At the PET-OMat-S (machine-learned potential) level, Fe2Co4PbSi in R-3m, #166 (ε_biax = +1% in the (0001) plane) shows a volume of 12.8 Å³ per atom.
According to PET-MAD-S 1.6 (machine-learned potential), Ag3SBr in R3 (remark: without LO-TO splitting) has a highest zone-center phonon frequency of 275 cm⁻¹.
According to PET-MAD-S 1.6+D3(BJ) (machine-learned potential), KSbS2 in R-3m, #166 has a bulk modulus of 42 GPa.
At the PBE level, BaCuTiO4 in I4mm (at 8 GPa) (remark: doubtful) shows a density of states within about 0.2 eV of the Fermi level of 0.094 states/eV per atom.
At the r2SCAN level, alpha-AlH3 (-2% [0001] uniaxial strain) shows a volume of 8.2 Å³ per atom. When unstrained AlH3 (Pnnm) is measured, the volume is 9.52 Å³/atom (293 K, diffraction).
According to PBEsol, Hf4Mo2CN5 in P-3m1, #164 has a formation energy of -1.18 eV per atom.
At the WC level, B2 NiAl (under 4.5 GPa) shows a density of states within about 0.2 eV of the Fermi level of 0.405 states/eV per atom and a mean Fermi velocity of 7.081 10⁵ m/s.
At the HSE06@PBE level, a 2D sheet of WMoS4 (biaxial in-plane strain ε = -1.5%) shows a calculated smallest direct gap of 2.391 eV.
According to PBE, Ta7W in Im-3m (+4.5% biaxial strain in the (001) plane, other dimensions held) has a density of states within about 0.2 eV of the Fermi level of 1.335 states/eV per atom, an energy relative to the unstrained cell of 87.50 meV/atom and a mean in-plane stress, positive in tension of 16.39 GPa.
According to TPSS, Hf2ZrMoO8 in Amm2, #38 (remark: doubtful: it includes the strain energy of another functional's geometry) has a formation energy of -3.06 eV per atom.
At the HSE06@PBE level, BeLa2Sb2Te in P-6m2, #187 (under 1.5 GPa) shows a calculated band gap of 1.12 eV.
At the PBE level, C15 ZrMn2 shows a density of 7.732 g/cm³, a mean distance to the nearest neighbour of 2.624 Å, a lattice constant a of 7.017 Å and a mean distance from the Mn site to its 6 nearest neighbours of 2.481 Å.
At the PBEsol level, Mn2OS in P21/m, #11 (ε_biax = -2.4% in the (100) plane) (remark: doubtful) shows an energy relative to the unstrained cell of 9.183 meV/atom.
At the PBEsol level, Ba2PbSnO6 in P4/mmm (-1% biaxial strain in the (001) plane) shows an energy relative to the unstrained cell of 2.941 meV/atom and a mean in-plane stress, positive in tension of -3.054 GPa.
According to PBEsol, CsCl-type AuLi in Pm-3m has a density of 11.59 g/cm³ and a lattice constant a of 3.080 Å.
According to PBE, Mg4AuBi2Sb3 in Pm, #6 has a volume of 30.9 Å³ per atom.